{"formula": "hexagonal MgPt₂Zn₃", "sg": "P6/mmm", "xc": "LDA", "lowest zone-center optical phonon frequency (negative if imaginary) [cm-1]": 16.00}
{"formula": "trigonal InGaBP₃", "sg": "P3m1", "case": "-3% uniaxial strain along [0001]", "xc": "WC", "remark": "doubtful: the gap is so narrow that the bands may be crossed or inverted", "calculated electronic band gap [eV]": 0.12}
{"formula": "trigonal Zr₂PdNi₃Al₂", "sg": "P3m1", "xc": "HISS", "density of states N(E) averaged over approximately EF ± 0.2 eV [states/eV per atom]": 0.484}
{"formula": "LaLuY2O6", "sg": "Pm", "case": "-0.5% uniaxial strain along [100]", "xc": "DD-RSH-CAM", "calculated smallest direct gap [eV]": 6.742}
{"formula": "monoclinic CsRbNa₂TiTe₄", "sg": "P2", "xc": "GGA-PBEsol", "volume [Å³ per atom]": 40.5}
{"formula": "PtNiSi", "sg": "P42/mmc", "xc": "MACE-MPA-0 (machine-learned potential)", "volume [Å³ per atom]": 14.2}
{"formula": "orthorhombic V₅Ru", "sg": "Cmmm", "case": "-1.5% biaxial strain in the (100) plane", "xc": "r²SCAN", "remark": "without LO-TO splitting", "highest-frequency Γ mode without LO–TO splitting [cm-1]": 321}
{"formula": "BaIn4GeSi2", "sg": "P4/mmm", "case": "on the lattice of BaMg4GeSi2", "xc": "r²SCAN", "density of states N(E) averaged over approximately EF ± 0.2 eV [states/eV per atom]": 0.487}
{"formula": "orthorhombic In₃PSb₂", "sg": "Pmm2", "xc": "GGA-PBEsol", "calculated electronic band gap [eV]": 0.00}
{"formula": "CaLaNi", "sg": "Cmcm", "xc": "SevenNet-l3i5 (machine-learned potential)", "lowest zone-center optical phonon frequency (negative if imaginary) [cm-1]": 38.37}
{"formula": "orthorhombic LaMg", "sg": "Cmcm", "case": "on the lattice of LaIn", "xc": "r²SCAN", "calculated electronic band gap [eV]": 0.00, "expt.": "unstrained LaMg (Pm-3m): band gap 0 eV (a metal, no gap)"}
{"formula": "tetragonal MoNi₂Ga", "sg": "P4/mmm", "xc": "LDA", "remark": "doubtful", "mean magnitude of the group velocity on the Fermi surface [10⁵ m/s]": 3.538}
{"formula": "tetragonal NaErO₂", "sg": "I4₁/amd", "xc": "LDA+U", "magnetic moment [μB per atom]": 0.75}
{"formula": "antifluorite K₂S", "case": "+3% uniaxial strain along [111], other dimensions held", "xc": "HSE06@PBE", "calculated electronic band gap [eV]": 3.26}
{"formula": "tetragonal Sc₃PtNi₂", "sg": "P4/mmm", "xc": "r2SCAN+rVV10", "density of states N(E) averaged over approximately EF ± 0.2 eV [states/eV per atom]": 0.575}
{"formula": "alpha-GeTe", "sg": "R3m", "case": "-1% uniaxial strain along [1-100]", "xc": "WC", "calculated smallest direct gap [eV]": 0.516}
{"formula": "cubic NaKTe", "sg": "F-43m", "xc": "GGA-PBEsol", "Poisson's ratio (Voigt–Reuss–Hill average)": 0.329, "aggregate compressional wave velocity VP [km s⁻¹]": 3.046, "vt (polycrystal) [km s⁻¹]": 1.539, "θD from the mean sound velocity [K]": 152.3}
{"formula": "ZrNbAs2", "sg": "P-6m2", "xc": "PET-OMat-S (machine-learned potential)", "enthalpy of formation [eV/atom]": -0.77}
{"formula": "cubic Ti₆PdAg", "sg": "Pm-3", "xc": "LDA", "volume [Å³ per atom]": 15.4}
{"formula": "trigonal ScLaPt₂Al₂", "sg": "P-3m1", "xc": "MACE-MPA-0 (machine-learned potential)", "volume [Å³ per atom]": 20.6}
{"formula": "tetragonal NbW₂Ir₃", "sg": "P4/mmm", "xc": "PBEsol+SOC", "density of states N(E) averaged over approximately EF ± 0.2 eV [states/eV per atom]": 0.639}
{"formula": "tetragonal Rb₂ZnGeTe₄", "sg": "I-42m", "xc": "PET-OMAD-S (machine-learned potential)", "remark": "without LO-TO splitting", "highest-frequency Γ mode without LO–TO splitting [cm-1]": 227}
{"formula": "cubic Li₃Tl", "sg": "Fm-3m", "case": "at 3 GPa", "xc": "r2SCAN+D3(BJ)", "volume [Å³ per atom]": 15.9, "expt.": "Li3Tl (Fm-3m) at ambient pressure: volume 18.55 Å³/atom (diffraction)"}
{"formula": "cubic Rh₇Al", "sg": "Fm-3m", "xc": "PET-MAD-S 1.6 (machine-learned potential)", "volume [Å³ per atom]": 13.6}